Computed values

| crystal | symmetry | system | measured | method | remark | result |
|---|---|---|---|---|---|---|
| Al2WO6 | P-31m | -2.4% biaxial strain in the (0001) plane | - | DFT (PBEsol) | - | calculated minimum vertical band gap 3.011 eV |
| AuCu2SbS4 | I-42m | - | - | hybrid DFT (HSE06) | doubtful | calculated minimum vertical band gap 0.529 eV |
| PtZrTiS6 | No. 156 | - | - | HSEsol | - | calculated minimum vertical band gap 0.902 eV |
| ZnCdMg2O4 | No. 115 | -0.5% strain applied along the [001] axis | - | BLYP | - | calculated minimum vertical band gap 1.415 eV |
| La2SeO5 | No. 39 | - | - | hybrid DFT (HSE06) | - | calculated minimum vertical band gap 5.015 eV |
| indium monosulfide (InS) | No. 160 | keeping the InSe lattice | unstrained InS (orthorhombic, Pnnm): smallest direct gap 2.58 eV (single crystal, 10 K, optical absorption) | HSE06+D3(BJ) | - | calculated minimum vertical band gap 1.295 eV |
| In3Sc4N7 | No. 160 | - | - | hybrid DFT (HSE06) | - | calculated minimum vertical band gap 2.481 eV; reciprocal of the direction-averaged inverse hole effective mass 0.415 mₑ |
| 3R-WS2 | R3m | at 1.5 GPa | WS2 (3R, R3m) at ambient pressure: smallest direct gap 2.06 eV (77 K, A exciton transition energy, exciton binding not added) | DD-r2SCANH | - | calculated minimum vertical band gap 2.418 eV |
| Al2BP3 | No. 119 | - | - | DFT-LDA | - | calculated minimum vertical band gap 0.902 eV |
| Ga6P3As2Sb | No. 115 | - | - | TM | - | calculated minimum vertical band gap 0.765 eV |
| zirconium triselenide (ZrSe3) | No. 11 | -1% strain applied along the [010] axis | - | HSE06+D3(BJ) | - | calculated minimum vertical band gap 0.975 eV; strain energy 0.978 meV per atom; applied uniaxial stress (σ > 0 for tension) -1.384 GPa |
| PtHf2S4Se2 | No. 156 | - | - | DD-r2SCANH | - | calculated minimum vertical band gap 2.043 eV |